PbSi3 in P3m1, in the unit cell of SnSi3; hybrid DFT (HSE06); electronic DOS in a window of about ±0.2 eV centered on the Fermi energy 0.081 states/eV per atom
BaFe2Sb2 in I4/mmm; DFT (r2SCAN) (remark: not the ground state; doubtful: it relaxed to a cell whose proportions differ from the given one's by over 8%); formation energy from the elements -0.31 eV/atom
ordered W0.5Mo0.5Se0.25S1.75 in P1; DFT (LDA); hole eff. mass (directional harmonic avg.) 0.752 m_e
Cu2CdSiSe4 in I-42m; DFT (LDA); hole eff. mass (directional harmonic avg.) 0.150 m_e; arithmetic mean of the Voigt and Reuss shear moduli 27.76 GPa; polycrystalline Young's modulus (Hill) 74.15 GPa; single-crystal elastic constant C11 99.92 GPa; single-crystal elastic constant C12 66.08 GPa
BeCdGeSO3 in P1; DFT (r2SCAN) (remark: doubtful); hole eff. mass (directional harmonic avg.) 2.000 m_e
Hf2CN4 in P-3m1; optB88-vdW; cell volume per atom 12.4 Å3/atom
In2ZnSnN4 in Pm; HSEsol; theoretical electronic band gap 0.53 eV
ordered Mg0.75Zn0.25Se0.25Te0.75 in R3m; hybrid DFT (HSE06); theoretical E_g (direct) 2.390 eV
VMoSe3Te in P3m1, in the unit cell of TaMoSe3Te; vdW-DF2; magnetic moment per atom 0.17 μB per atom
NaGa4 in I4/mmm; hybrid DFT (HSE06); electronic DOS in a window of about ±0.2 eV centered on the Fermi energy 0.191 states/eV per atom
Hf5In in P-62m; optB86b-vdW; formation energy from the elements -0.07 eV/atom
Hf6CNO in P312, -1.5% strain applied along the [1-100] axis; DFT (PBEsol); electronic DOS in a window of about ±0.2 eV centered on the Fermi energy 0.657 states/eV per atom; E_strain 3.058 meV/atom; uniaxial normal stress (compression negative) -4.144 GPa
ordered Zn0.5Hg0.5Se0.25Te0.75 in P3m1; Stillinger-Weber (force field) (remark: without LO-TO splitting); ω_max(Γ) 272 1/cm
Pt2CdCu in P4/mmm; PBEsol+SOC; formation energy from the elements -0.19 eV/atom
cubic perovskite RbTaO3, in the unit cell of KTaO3; DFT (r2SCAN) (remark: without LO-TO splitting); ω_max(Γ) 520 1/cm
GePbCSn in P-4m2; MACE-MPA-0 (machine-learned potential); cell volume per atom 23.2 Å3/atom
NaAg2TiF7 in Cm; DFT (LDA) (remark: doubtful: it includes the strain energy of another functional's geometry); formation energy from the elements -2.51 eV/atom
TiMo2SiC2 in P63/mmc; DFT (PBEsol) (remark: without LO-TO splitting); ω_max(Γ) 697 1/cm
YZnPO in P4/nmm; evGW0@r2SCAN; theoretical electronic band gap 2.12 eV
Cd3BiBr2Cl in Pm; sX-LDA; theoretical electronic band gap 0.29 eV
ordered PbSe0.8Te0.2 in R-3m, biaxially strained by -2% in the (0001) plane; DFT (PBEsol); cell volume per atom 28.8 Å3/atom
ordered NaInS1.5Se0.5 in C2; DFT (PBEsol); softest optical mode frequency at q = 0 (negative if unstable) 63.64 1/cm; orientationally averaged electronic relative permittivity ε_r,∞ 4.853; direction-averaged n(0) 2.203
anti-ThCr2Si2-type La2BiO2, biaxially strained by -1.6% in the (001) plane; SevenNet-l3i5 (machine-learned potential); cell volume per atom 23.5 Å3/atom
Pd3Zn in Pmmm; DFT (PBEsol) (remark: doubtful: the average over energy may be far from the value at the Fermi level itself, and can even change the other way); electronic DOS in a window of about ±0.2 eV centered on the Fermi energy 0.994 states/eV per atom
NbCo2Zn in Fm-3m, biaxially strained by -1.2% in the (001) plane; hybrid DFT (HSE06); electronic DOS in a window of about ±0.2 eV centered on the Fermi energy 0.378 states/eV per atom; spin polarization near the Fermi level -40.87 %; maximum spin magnetic moment on a single atom 1.861 μB
ZnO in R3m, +4.5% strain applied along the [0001] axis; DFT (PBEsol) (remark: without LO-TO splitting); ω_max(Γ) 533 1/cm [measured: ZnO (P63mc): highest zone-centre phonon = 552 cm⁻¹ (the silent B1 mode, at 10 K, by inelastic neutron scattering, on a single crystal)]
BaMnWO6 in P312; DFT (PBEsol); formation energy from the elements -2.36 eV/atom
ordered MgZnSn0.5Ge0.5O4 in C2/m; hybrid DFT (HSE06); theoretical E_g (direct) 4.088 eV
Ag2B in Fm-3m; HISS; electronic DOS in a window of about ±0.4 eV centered on the Fermi energy 0.318 states/eV per atom
Ca2Pd3Si in R-3m; DFT (PBEsol); basal-plane ρλ 29.35 10⁻¹⁶ Ω m²; ρ_0 × λ (∥ c) 13.44 10⁻¹⁶ Ω m²; polycrystalline Poisson's ratio ν (Hill average) 0.325; polycrystalline P-wave velocity 4.972 km s⁻¹; speed of sound (shear waves, polycrystal) 2.530 km s⁻¹; θ_D from elastic constants 323.6 K
MgTe in F-43m, -2% strain applied along the [110] axis; PET-OMAD-S (machine-learned potential); cell volume per atom 33.2 Å3/atom [measured: unstrained MgTe (P63mc): volume = 32.42 Å³/atom (diffraction)]
Te in P3121, P = 2 GPa; DFT (PBEsol); arithmetic mean of the Voigt and Reuss shear moduli 29.44 GPa; polycrystalline Young's modulus (Hill) 74.00 GPa; single-crystal elastic constant C11 74.54 GPa; single-crystal elastic constant C12 20.14 GPa; single-crystal elastic constant C13 46.95 GPa; single-crystal elastic constant C33 109.8 GPa [measured: Te (P3121) at ambient pressure: Young's modulus = 39 GPa, C12 = 9 GPa (single crystal, 293 K, ultrasonic), C33 = 71 GPa (single crystal); Te (trigonal, P3121) at ambient pressure: shear modulus = 15.5 GPa (polycrystal, 293 K), C11 = 34.4 GPa (single crystal, 298 K), C13 = 24.9 GPa (single crystal, 298 K)]